DFT results

Formula; Space group; Case; Theory; Result; measured
Mg4Pd3Zn; R-3m; -; DFT (PBEsol); bulk modulus B_0 91 GPa; -
LiLuCl4; I41/a; -; DD-r²SCANH; "lowest photon energy hν with α ≥ 10 μm⁻¹ 7.875 eV; reflectance at 589 nm 7.739 %; real part of the complex refractive index at 589 nm 1.771; extinction coefficient k at 589 nm 0.000; real part of the complex refractive index at 193 nm 2.016; extinction coefficient k at 193 nm 0.000"; -
Na2MgSnS4; I-42m; -; DSH; theoretical E_gap 3.85 eV; -
CoNi2Cu2; P-3m1; -; EAM (force field); cell volume per atom 11.4 Å3/atom; -
Sc2MnCuGe4; Amm2; -; DFT-LDA; magnetic moment 0.10 μ_B/atom; -
Ti7AlN2; Fm-3m; -; rMS-RPBEl; cell volume per atom 14.4 Å3/atom; -
LiY2RuO6; C2/m; at 5 GPa; PET-OMat-S+D3(BJ) (machine-learned potential); cell volume per atom 10.8 Å3/atom; -
ordered Cd0.25Zn0.75Se; I-42m; -; DD-RSH-CAM; theoretical E_gap 2.52 eV; Cd0.25Zn0.75Se (alloy, F-43m): band gap 2.46 eV (film, 15 K, photoluminescence)
MoAu4; C2/m; -1% biaxial strain in the (010) plane; PBEsol+DMFT; "max. long-lived d moment (PM state) 1.455 Bohr magnetons; largest instantaneous d-shell moment m_inst 2.321 Bohr magnetons; quasiparticle mass enhancement 2.032"; -
Tl6WO12; R-3; +2.25% shear strain between [11-20] and [0001]; HSE06 hybrid DFT; theoretical E_gap 1.35 eV; -
Ca2BiInS5; Cmc21; -; DFT (PBEsol); theoretical E_g (direct) 1.719 eV; -
LiBa2CuP2; P-6m2; -; r2SCAN meta-GGA; cell volume per atom 24.3 Å3/atom; -
Mn3FePd2; P4/mmm; -; DFT (PBEsol); "DOS within ~0.2 eV of E_F 0.780 states/eV per atom; spin polarisation in the vicinity of the Fermi level 18.90 %; largest local spin magnetic moment μ_spin 3.765 Bohr magnetons; magnetocrystalline anisotropy per atom (positive favours an easy axis over an easy plane) 0.030 meV per atom; magnetocrystalline anisotropy energy density (positive for an easy axis) 0.370 MJ/m³; orbital part of the moment on the most strongly magnetic element 0.014 Bohr magnetons"; -
GeS2; P3121; -; DD-PBE0; theoretical E_g (direct) 3.009 eV; -
L12 TiAl3; Pm-3m; +1.5% biaxial strain in the (001) plane; HSE06 hybrid DFT; theoretical E_gap 0.00 eV; unstrained TiAl3 (phase not stated): band gap 0 eV (metallic, no gap)
Co3Cu; Pmmn; -; MACE-MPA-0 (machine-learned potential); bulk modulus B_0 165 GPa; -